First-principles data

Ti2MoNi in P4/mmm was studied in r²SCAN, where its density of states within about 0.2 eV of the Fermi energy equals 0.871 states/eV per atom and its avg. Fermi velocity vF equals 3.185 10⁵ m/s.
Within r²SCAN+SOC, TaNO in C2/m is found to have an atomic volume of 13.4 Å³ per atom. When it is measured, the volume is 13.51 Å³/atom (diffraction).
Within PET-OMAD-S (machine-learned potential), Mg4ZnO5 in R-3m is found to have an atomic volume of 9.4 Å³ per atom.
Within CHGNet 0.3.0 (machine-learned potential), Ca2NI in P6_3/mmc (biaxially strained by +1% in the (10-10) plane) is found to have a strain energy Es of 1.120 meV/atom and an average of the two in-plane principal stresses (tension taken as positive) of 0.790 GPa.
ordered BaSe0.25Te0.75 in Pmmm (biaxially strained by -2.4% in the (001) plane) was studied in r²SCAN, where its atomic volume equals 40.9 Å³ per atom.
Within evGW0@r²SCAN, BeHg3S4 in I-42m is found to have a calculated band gap Eg of 1.38 eV.
ZrTeS4 in P2/m ([100], [010] shear strain component = +5.4%) was studied in rVV10, where its strain energy Es equals 2.201 meV/atom and its τ equals 0.529 GPa.
Within r²SCAN, Sc3BiSbTe in C2/c is found to have an atomic volume of 26.0 Å³ per atom.
Within CAM-B3LYP, BiHBr2 in P63/mmc is found to have a calculated Eg^dir of 3.917 eV.
stannite-type Cu2CdSiTe4 was studied in r²SCAN, where its atomic volume equals 28.0 Å³ per atom.
Within PET-OMat-S (machine-learned potential), Al5N2As3 in R3m is found to have an atomic volume of 17.8 Å³ per atom.
Within PBEsol, ordered Mg0.6Zn0.4O in R-3m (biaxially strained by +1.6% in the (0001) plane) is found to have a calculated band gap Eg of 2.70 eV.
Within HSEsol, CrS in P6_3/mmc (remark: not the ground state) is found to have a density of states within about 0.2 eV of the Fermi energy of 0.263 states/eV per atom, a spin polarisation of the electronic states near the Fermi level of 98.62 % and a maximum atom-resolved spin moment of 3.772 Bohr magnetons. Measurements on CrS (monoclinic, C2/c) find an ordered moment of 3.4 μB (for Cr, neutron diffraction).
Within HSE06, ScTl2InCl6 in R3 is found to have a calculated Eg^dir of 4.054 eV.
ordered Sr0.5Ca0.5AuZn in C2/m was studied in HSE06, where its atomic volume equals 24.1 Å³ per atom.
Within r²SCAN+rVV10, RuOF in P3m1 (remark: without LO-TO splitting) is found to have a highest-frequency Γ mode without LO–TO splitting of 550 cm-1.